wurtzite ZnO (P63mc), -0.75% biaxial strain in the (10-10) plane
functional: PET-MAD-S 1.6 (machine-learned potential)
cell volume per atom: 11.7 A^3/atom
expt.: unstrained ZnO (P63mc): volume 11.90 Å³/atom (293 K, diffraction)

palladium indium carbide (Pd₃InC) (Pm3̄m, No. 221)
functional: DFT-PBEsol
cell volume per atom: 14.2 A^3/atom

intermetallic Sc₃Pd₂Ag (P4/mmm, No. 123)
functional: DFT-PBEsol
cell volume per atom: 18.1 A^3/atom

Mo2Ge (I4/mcm)
functional: DFT (r2SCAN)
cell volume per atom: 15.3 A^3/atom

silver cadmium aluminum telluride (AgCd₂AlTe₄) (I4̄2m, No. 121), biaxially strained by +1.5% in the (001) plane
functional: DFT (r2SCAN)
cell volume per atom: 33.2 A^3/atom

MgZrIrIn (F-43m), +1.5% biaxial strain in the (001) plane
functional: optB88-vdW
cell volume per atom: 18.4 A^3/atom

2H-AuAlO₂ (P6₃/mmc, No. 194)
functional: DFT (r2SCAN)
cell volume per atom: 11.1 A^3/atom

CaY2Te3 (P-3m1)
functional: hybrid DFT (HSE06)
cell volume per atom: 30.0 A^3/atom

K₄SeSO₆ (P3m1, No. 156)
functional: DFT-PBEsol
cell volume per atom: 18.4 A^3/atom

rubidium lithium tungsten oxide (RbLiWO₄) (I4̄, No. 82)
functional: DFT-PBEsol
cell volume per atom: 18.6 A^3/atom

cesium potassium silver arsenide (CsK₃Ag₂As₂) (Pm, No. 6)
functional: DFT (r2SCAN)
cell volume per atom: 31.7 A^3/atom

NaBaP (P4/nmm)
functional: DFT-PBEsol
cell volume per atom: 27.6 A^3/atom
expt.: NaBaP (P-62m): volume 28.37 Å³/atom (diffraction)

Ba3InO (Pm-3m), +1% biaxial strain in the (001) plane
functional: SevenNet-l3i5 (machine-learned potential)
cell volume per atom: 34.7 A^3/atom

AuGeSb (P3m1, No. 156)
functional: DFT (r2SCAN)
cell volume per atom: 21.9 A^3/atom

Sr2Sn4TeS5 (C2)
functional: DFT-PBEsol
cell volume per atom: 26.3 A^3/atom

tungsten hafnium vanadium oxide (WHfVO₆) (P312, No. 149)
functional: HISS
remark: not the ground state
cell volume per atom: 11.1 A^3/atom